formula; space group; system; functional; remark; result; lab value
AlGaAs2; Cm; (010) surface, 17.9 Å film; DFT-LDA; -; "average distance from each atom to its closest neighbor 2.424 Å; distance between the top and bottom atomic planes of the slab 16.31 Å; smallest interatomic separation 2.387 Å"; -
CoPtNi; I4mm; (110) surface, 7.4 Å film; DFT (PBEsol); -; E_vac − EF 5.17 eV; -
Al₃NO₃; No. 166; substitutional C on the N site, 1/4 substitution; DFT (PBE); doubtful; net magnetic moment of the simulation cell (spin only) 1 Bohr magnetons; -
HfTi₂N₃; No. 10; neutral Ti-site vacancy (site 1 of 3), 24-atom supercell; DFT (PBEsol); -; density of states within about 0.4 eV of the Fermi energy 0.342 states/eV per atom; -
LaScTa2O8; I-4; -; r2SCAN meta-GGA; -; hole effective mass mh* harmonically averaged over directions 1.773 m_0; -
Zr2CSn MAX phase; P63/mmc; Si substituting for C, 1 in 8; DFT (PBE); -; substitution energy E_sub 2.12 eV; -
HfZr₂CN₂; No. 71; (010) surface, 4.6 Å thick; DFT (PBE); -; density of states within about 0.2 eV of the Fermi energy 0.450 states/eV per atom; -
alpha-cristobalite GeO₂; No. 92; (001) surface, 5.5 Å thick; DFT (PBE); -; γ_surf 1.38 J/m2; -
ordered LiTa₀.₅Nb₀.₅O₃; No. 146; -; DFT (PBEsol); -; atomic volume 10.5 Å³/atom; -
full-Heusler Co₂FeSi; -; -; DFT-LDA; -; maximum spin magnetic moment on a single atom 2.711 Bohr magnetons; ordered moment = 2.6 μB (L2_1 full Heusler, for Fe, 300 K, XMCD at L2)
PbSi₂N₄; No. 160; -; GFN1-xTB (tight binding); -; bulk elastic modulus 158 GPa; -
YSc₂N₃; No. 139; (110) surface, 4.6 Å thick; DFT (PBE); doubtful: it includes the strain energy of another functional's geometry; γ_surf 0.93 J/m2; -
Ta₆CN₂; No. 149; neutral interstitial O, 27-atom cell, μi = μi(pure element); r2SCAN meta-GGA; -; formation enthalpy -1.65 eV; -
SrCO3; Pnma; (110) surface, 5.6 Å film; PBE0@PBE; -; electron affinity χ 1.66 eV; -
Si2N2O; Cmc21; P substituting for O, 16.7% P; HSE06@PBE; -; "theoretical largest gap near EF 3.190 eV; theoretical gap between the highest occupied and lowest unoccupied levels 2.091 eV; net magnetic moment of the simulation cell (spin only) 1 Bohr magnetons; maximum spin magnetic moment on a single atom 0.293 Bohr magnetons"; -
MgMn₂O₄; No. 88; substitutional N on the O site, 6.25% N doping; DFT (PBEsol); "not the ground state; doubtful: the moment doesn't fit the electron count, so bands are partly filled on this k-mesh"; "net magnetic moment of the simulation cell (spin only) 30.66 Bohr magnetons; maximum spin magnetic moment on a single atom 3.618 Bohr magnetons"; -